With r2SCAN, we obtain for K9Rh2O9 in P1 a mass per unit volume of 3.09 g/cm^3, a signed distance to the hull of all other phases (positive above) of 45 meV per atom and a cohesive energy per atom of 3.48 eV per atom.
Calculations on Zr15O2 in P-3 (temperature: 1200) with PET-MAD yield an average linear CTE (300–1200 K, MD with a universal MLIP) of 8.3 ppm/K.
Calculations on AgSnTe2 in Pmmn with r2SCAN yield a calculated E_gap of 0.00 eV.
Calculations on Ca2NiTcO6 in P21/c with r2SCAN+U yield a net magnetic moment μ of 0.10 μB per atom.
With r2SCAN, we obtain for Li2ThN2 in P-3m1 a net magnetic moment μ of 0.00 μB per atom.
Calculations on CoF3·2H2O in C2/m with r2SCAN+rVV10 yield a volume per atom of 9.0 Å³/atom.
With HSE06, we obtain for Li2Mo3N2S4 in Cm a calculated E_gap of 1.40 eV.
Calculations on V2BeH6 in Immm with r2SCAN yield an E_f of -0.04 eV per atom.
With r2SCANh, we obtain for NiTa3S6 in P63/mcm a net magnetic moment μ of 0.13 μB per atom.
With r2SCAN, we obtain for Re6Co6As in R-3m an E_f of 0.10 eV per atom.
Calculations on caustic soda in Pnma with r2SCAN yield a volume per atom of 9.7 Å³/atom. As measured, NaOH (P21/m) has a volume of 10.98 Å³/atom (diffraction).
Calculations on AlSI in P2/c with HSE06 yield a calculated direct band gap of 4.51 eV.